Ge4MnS5 (I4), in the ferromagnetic phase / rev-vdW-DF2 / largest spin moment on one atom 4.192 μB
Ge2Mn6Sn4Y (P6/mmm) / DFT (PBE) / largest spin moment on one atom 2.280 μB [experiment: ordered moment 2.19 μB (hexagonal, Ge on 2c, single crystal, for Mn, 1.5 K, single-crystal neutron diffraction)]
CaMnO2 (P4/mmm), 90° spiral spin structure / HSE06 hybrid DFT / largest spin moment on one atom 3.427 μB
Sr2CuF6 (Cmce), +1% uniaxial strain along [100] / PBEsol+U / largest spin moment on one atom 0.741 μB
Pu2SOCl2 (P-4m2) / HSE12s / largest spin moment on one atom 4.685 μB
SnMoO4 (I41md) / HSE06 hybrid DFT / largest spin moment on one atom 1.773 μB
AuCsMnTe2 (Cmme), up-up-down spin configuration / DFT-LDA / largest spin moment on one atom 4.290 μB / energy relative to the parallel start -236.7 meV per Mn atom
C12H11Cl3CoN6 (P-1), under an applied pressure of 1 GPa / DFT-LDA / largest spin moment on one atom 2.290 μB
MgMnSe2 (P-4m2), (001) biaxial strain, ε = -1% / PBEsol+SOC / largest spin moment on one atom 4.273 μB / largest orbital moment on one atom, in size 0.012 μB
β-BFO, under an applied pressure of 4 GPa / r2SCAN meta-GGA (remark: not the ground state) / largest spin moment on one atom 4.139 μB [experiment: BiFeO3 (R3c) at ambient pressure: ordered moment 3.8 μB (for Fe, approximate)]
Co2Pt (Cmcm), ++−− spin pattern / r2SCAN meta-GGA / largest spin moment on one atom 1.994 μB / energy relative to the parallel start 218.4 meV per Co atom
HfSe3TeV (Pm), in the ferromagnetic phase / HSEsol / largest spin moment on one atom 1.754 μB
BiCrCl6 (C2), spins up-up-down / LDA+U / largest spin moment on one atom 2.890 μB / energy relative to the parallel start -0.013 meV per Cr atom
Fe2K6O5 (Cm), +1.6% axial strain in the [001] direction / r2SCAN meta-GGA / largest spin moment on one atom 3.453 μB / energy relative to the unstrained cell 0.395 meV/atom / uniaxial stress, positive in tension 0.477 GPa
MgO5V2 (Cmcm) / PBEsol+SOC / largest spin moment on one atom 0.986 μB / largest orbital moment on one atom, in size 0.015 μB
Se5Sn3Te3V (P3m1) / HSE03 / largest spin moment on one atom 2.001 μB
VPtS2Se2 (Pm), on the lattice of TaPtS2Se2 / r2SCAN+D3(BJ) / largest spin moment on one atom 1.258 μB
BaF6InV (P3m1), spin-parallel state / DFT-LDA / largest spin moment on one atom 1.798 μB
AlCr3Mn2S8 (R-3m) / r2SCAN+rVV10 / largest spin moment on one atom 4.244 μB
CuF6Li3 (R3), in the unit cell of Li3AgF6 / DFT (PBEsol) / largest spin moment on one atom 1.060 μB
Ta2VO6 (P42/mnm), +1% biaxial strain in the (100) plane / r2SCANh (remark: not the ground state) / largest spin moment on one atom 2.525 μB
Co2Cu2Pd (C2/m), up-up-down spin configuration / DFT (PBEsol) / largest spin moment on one atom 1.511 μB / density of states within about 0.4 eV of the Fermi level 1.180 states/eV per atom / spin polarisation near the Fermi level -9.73 %
CsCrTe2 (R3m), +1% biaxial strain in the (0001) plane / DFT (PBEsol) / largest spin moment on one atom 3.097 μB / magnetocrystalline anisotropy (positive for an easy axis) 0.042 meV/atom / magnetocrystalline anisotropy per volume (positive for an easy axis) 0.215 MJ/m³ / orbital moment of the most magnetic element 0.034 μB / energy relative to the unstrained cell 1.288 meV/atom / mean in-plane stress, positive in tension 0.687 GPa
AgO6V2 (P-1), under an applied pressure of 8 GPa / HSE06 hybrid DFT (remark: doubtful: the run may have ended in a false, metastable or unconverged electronic or spin state) / largest spin moment on one atom 0.055 μB